At the WC level, 2H delafossite copper aluminum dioxide (at 12 GPa) shows a volume per atom of 9.4 Å^3/atom. Experimentally, CuAlO2 (P63/mmc) at ambient pressure has a volume of 9.99 Å³/atom (diffraction).

According to r2SCAN, tetragonal HfNbRuZn (I4/mmm, #139) (+2.25% shear strain between [001] and [110]) has a density of states within about 0.2 eV of the Fermi energy of 0.676 states/eV per atom, an E_strain of 1.555 meV per atom and a shear stress of 1.378 GPa.

According to PBEsol, tetragonal AlMgPt2 (I4/mmm, #139) has a second-order elastic constant C13 of 145.8 GPa, a second-order elastic constant C33 of 221.2 GPa, a second-order elastic constant C44 of 91.24 GPa, a Poisson's ratio from the Hill-averaged bulk and shear moduli of 0.325, a speed of sound (longitudinal, polycrystalline) of 4.598 km/s and a speed of sound (shear waves, polycrystal) of 2.339 km/s.

According to PET-OMat-S (machine-learned potential), monoclinic SSc2Se3Y2 (Pm, #6) (-1% biaxial strain in the (001) plane) (remark: without LO-TO splitting) has an ω_max(Γ) of 322 cm^-1.

According to MACE-MPA-0+D3(BJ) (machine-learned potential), trigonal AlAsSeSn (P3m1, #156) has an E_form of -0.33 eV/atom.

According to r2SCAN, monoclinic Cl2CsILi2 (P21/m, #11) has an average bond length from Li to its 2 closest atoms of 2.275 Å.

At the r2SCAN level, trigonal CGaNSi (P3m1, #156) (on the lattice of AlSiCN) shows a mean nearest-neighbour (NN) spacing of 1.832 Å and an average nearest-neighbor distance at the 4-coordinate Ga site of 1.940 Å.

At the mBEEF level, tetragonal FeTa5 (P4/mmm, #123) (+1.2% biaxial strain in the (100) plane) shows a total magnetic moment per atom of 0.10 μB per atom.